Simulation summary

C15 HfCo₂ [#227], +2% strain applied along the [001] axis / PET-OMat-S (machine-learned potential) / atomic volume: 14 Å3/atom; vs experiment: unstrained HfCo2 (Fd-3m): volume 13.68 Å³/atom (diffraction)
Sc2AlN3 [I4/mmm], +2% uniaxial strain along [110] / r2SCAN meta-GGA (remark: without LO-TO splitting) / highest-frequency Γ mode without LO–TO splitting: 744 1/cm
B1 indium(III) nitride / r2SCAN meta-GGA (remark: without LO-TO splitting) / highest-frequency Γ mode without LO–TO splitting: 284 1/cm; vs experiment: InN (F-43m): highest zone-centre phonon 457 cm⁻¹ (film, Raman scattering)
TiTa₃NbC₅ [#44], +0.75% strain applied along the [001] axis / DFT (PBE) / atomic volume: 11 Å3/atom
ordered W₀.₅Mo₀.₅O₂ [#187] / DFT (PBE) / me*: 0.63 m0
In₂AlSb₃ [#44] / PBE0@PBE / calculated smallest direct gap: 1.323 eV
AlBNSb [#25] / LAK (remark: doubtful: it includes the strain energy of another functional's geometry) / heat of formation: 0.1 eV per atom
wurtzite InP [P63mc], +2% uniaxial strain along [0001], other dimensions held / HSE06@PBE / calculated smallest direct gap: 1.095 eV; vs experiment: InP (P63mc): band gap 1.42 eV (nanostructure, 300 K, photoluminescence)
InAgTi₂O₆ [#121] / r2SCAN meta-GGA / heat of formation: -2.4 eV per atom
WTiS3Se [P3m1], on the lattice of WSnS3Se / DFT (PBEsol) / DOS within ~0.2 eV of EF: 0.356 states/eV per atom
rhombohedral graphite (carbon), -1% equibiaxial strain in (0001) / GFN1-xTB (tight binding) / calculated band gap: 0.0 eV; vs experiment: unstrained C (diamond, Fd-3m): band gap 5.5 eV (298 K)
ordered NaAgSe₀.₂₅S₀.₂₅Te₀.₅ [#107], +1.2% equibiaxial strain in (001) / PET-OMat-S+D3(BJ) (machine-learned potential) / atomic volume: 22 Å3/atom